{"formula": "tetragonal CoV2", "sg": "I4/mcm, #140", "xc": "BLYP", "atomic volume [Å3/atom]": 13}
{"formula": "monoclinic LuH2S2Cl", "sg": "P2_1/m, #11", "xc": "PBEsol", "atomic volume [Å3/atom]": 17}
{"formula": "15R-silicon carbide", "sg": "R3m, #160", "case": "[11-20] axis strained uniaxially by -1.6%", "expt.": "unstrained SiC (P3m1): volume = 10.35 Å³/atom (diffraction)", "xc": "HSE06", "atomic volume [Å3/atom]": 10}
{"formula": "tetragonal Ga3ZnCa", "sg": "I-4m2, #119", "xc": "MS2", "atomic volume [Å3/atom]": 19}